Computed values

Hf2SnN MAX phase (space group P63/mmc) was studied in DFT-LDA, where its V/N equals 15.9 Å³/atom.
TaV5Sn6 (space group Immm) was studied in DFT (r2SCAN), where its V/N equals 20.3 Å³/atom.
Within WC, vacancy-ordered double perovskite Rb2PdBr6 is found to have a V/N of 30.7 Å³/atom. In the lab, it shows a volume of 27.94 Å³/atom (diffraction).
Within HISS, In2Ga2BSb5 (space group I-4m2) is found to have a V/N of 28.2 Å³/atom.
Within TM, Mg2PtAg (space group Cmmm) is found to have a V/N of 16.3 Å³/atom.
HfTaNbC3 (space group Imm2) (-1.5% uniaxial strain along [100]) was studied in DFT (PBEsol), where its V/N equals 11.2 Å³/atom.
Ca4PbTe5 (space group I4/mmm) was studied in DFT (PBEsol), where its V/N equals 31.7 Å³/atom.
InAlO3 (space group R3m) (+1.5% uniaxial strain along [11-20]) was studied in PBEsol+D3(BJ), where its V/N equals 11.0 Å³/atom.
Within DFT (r2SCAN), 4H-ZnS (at 2.5 GPa) is found to have a V/N of 19.0 Å³/atom. Experimentally, ZnS (4-layer polytype, P63mc) at ambient pressure has a volume of 19.81 Å³/atom (diffraction).
PtAg5 (space group P-62m) was studied in PET-MAD-S 1.6 (machine-learned potential), where its V/N equals 17.0 Å³/atom.
Within DFT (PBEsol), Cs2SN2 (space group R-3m) is found to have a V/N of 27.4 Å³/atom.
Sc3Sb2Se (space group Immm) was studied in hybrid DFT (HSE06), where its V/N equals 23.5 Å³/atom.
WMo7 (space group Cmmm) was studied in PET-OMAD-S (machine-learned potential), where its V/N equals 15.4 Å³/atom.
In2Al2N3As (space group Cmm2) (at 1.5 GPa) was studied in PBEsol+D3, where its V/N equals 15.0 Å³/atom.
CaCdF4 (space group I41/amd) was studied in DFT (PBEsol), where its V/N equals 13.2 Å³/atom.
Lu2TeS (space group R3m) was studied in hybrid DFT (HSE06), where its V/N equals 23.1 Å³/atom.
Within DFT (r2SCAN), YbCo2 (space group Fd-3m) is found to have a V/N of 15.0 Å³/atom. Experimentally, it has a volume of 15.04 Å³/atom (diffraction).
beta-BeO was studied in MN15, where its V/N equals 7.2 Å³/atom. As measured, it has a volume of 6.97 Å³/atom (diffraction).
Within N12, Zr2Ag3Ge (space group Pmm2) is found to have a V/N of 18.1 Å³/atom.
Within DFT (r2SCAN), hexagonal close-packed Rh (at 12 GPa) is found to have a V/N of 13.2 Å³/atom. Measurements on Rh (Fm-3m) at ambient pressure find a volume of 13.75 Å³/atom (diffraction).
Rh3Ag2Sb (space group P-3m1) (+2.4% biaxial strain in the (0001) plane) was studied in hybrid DFT (HSE06), where its V/N equals 16.2 Å³/atom.
alpha-BiFeO3 (-3% biaxial strain in the (0001) plane) was studied in PBEsol0, where its V/N equals 11.7 Å³/atom. Experimentally, unstrained BiFeO3 (R3c) has a volume of 12.47 Å³/atom (295 K, diffraction).
Within HSE12, Ta3W5 (space group Im-3m) is found to have a V/N of 16.4 Å³/atom.
Within DFT (PBEsol), HgCd3SSe3 (space group Cm) is found to have a V/N of 27.4 Å³/atom.
Within r²SCAN-L, Zr3Cu (space group P4/mmm) is found to have a V/N of 20.3 Å³/atom.
LiLaAg2P2 (space group P-3m1) was studied in DFT (PBEsol), where its V/N equals 18.0 Å³/atom.
Within hybrid DFT (HSE06), Pd2Au7 (space group P-31m) is found to have a V/N of 16.9 Å³/atom.
Ti3TaAl2N2 (space group P3m1) was studied in r²SCAN+SOC, where its V/N equals 13.2 Å³/atom.
Sn3S2Se4 (space group P-3m1) (+3% biaxial strain in the (0001) plane) was studied in DFT-LDA (remark: doubtful: it relaxed to a cell whose proportions differ from the given one's by over 8%), where its V/N equals 23.9 Å³/atom.
Within rVV10, Si4GeSn3 (space group Pmm2) (+0.8% biaxial strain in the (010) plane) is found to have a V/N of 27.1 Å³/atom.
Within DFT-LDA, WMo2S5Te (space group P3m1) is found to have a V/N of 17.9 Å³/atom.
In4PAsSb2 (space group Pmm2) (at 6 GPa) was studied in PET-OMat-S (machine-learned potential), where its V/N equals 28.8 Å³/atom.